Simulation summary

MnZn2O3 (Cm, No. 8) by r²SCAN+U => largest atom-resolved magnetic moment 4.00 μ_B, saturation magnetization 0.00 T, min(E_non-FM) − EFM -81 meV per magnetic atom
Zr7B8N3 (P-3m1) by DFT (r2SCAN) => volume 10.9 Å^3/atom
NbLaS4 (P-1, No. 2) by r²SCAN+rVV10 => volume 21.6 Å^3/atom
In2Mg2BaN4 (P4_2/n, No. 86) by DFT (r2SCAN) => volume 15.4 Å^3/atom
TcMo3Ba4O12 (Im-3m, No. 229) by DFT (r2SCAN) => volume 13.3 Å^3/atom
Mo2WB2 (Cmmm, No. 65) by DFT (r2SCAN) => shear modulus μ 192.2 GPa, Young's modulus 482 GPa
MgCu3Si4O12 (P2_1/m, No. 11) by r²SCAN+U => formation energy per atom -2.40 eV/atom
RuZr3B4 (Pmmm, No. 47) by DFT (r2SCAN) (remark: the magnetic order is undecided) => net magnetization 0.01 μB/atom
Ti12Cs23O35 (Cm, No. 8) by r²SCAN+U => shear modulus μ 13 GPa, Young's modulus 33 GPa
Y6S11 (P2/c) by r²SCAN+rVV10 => net magnetization 0.00 μB/atom
FeMn3Ge3 (P-6c2, No. 188) by DFT (r2SCAN) => computed bandgap energy 0.00 eV
Mn2TiO6 (P42/mnm) by DFT (r2SCAN) => formation energy per atom -2.43 eV/atom
SbI2Cl (P-1, No. 2) by r²SCAN+rVV10 => net magnetization 0.00 μB/atom
Mn5Si3-type Nb5Si3 by DFT (r2SCAN) => volume 16.2 Å^3/atom; vs observed: Nb5Si3 (I4/mcm): volume = 15.91 Å³/atom (diffraction)
Co6TiSc (Fm-3m, No. 225) by DFT (r2SCAN) => ρ_calc 7.61 g/cc, E_compound − E_competing phases 124 meV per atom, atomization energy per atom 4.72 eV/atom, electronic density of states at the Fermi level N(EF) 0.49 per eV per atom
Al3SbAs2 (Imm2, No. 44) by r²SCAN+rVV10 => formation energy per atom -0.46 eV/atom
ReTaC (P4/nmm, No. 129), (001) facet by DFT (r2SCAN) => surface energy γ 1.90 J m-2
PbPtSe (P213), (110) surface by DFT (r2SCAN) => electron work function 4.17 eV
VCu3O3 (P6_3/mmc, No. 194) by r²SCAN+U => formation energy per atom -1.10 eV/atom
BiAlMo2Nb4 (Pmmm, No. 47) by DFT (r2SCAN) => shear modulus μ 87 GPa, Young's modulus 225 GPa
PdLa2SiO6 (P-1, No. 2) by the learned potential PET-MAD, at its own relaxed structure and not DFT's => volume after relaxation with a machine learning potential 15.81 Å^3/atom, MLIP formation energy (MLIP-relaxed structures) -2.827 eV/atom, formation energy with respect to competing phases, with relaxations and energies from the same ML interatomic potential 180 meV per atom
VAg2LiO4 (C222_1, No. 20) by DFT (r2SCAN) => computed direct band gap 2.21 eV
Os2BaO6 (P-31m, No. 162) by hybrid DFT (HSE06) => computed bandgap energy 2.16 eV
ScGeSeF5 (Imma, No. 74) by derived from G0W0@HSE06 => G0W0 correction to the HSE06 band gap 1.85 eV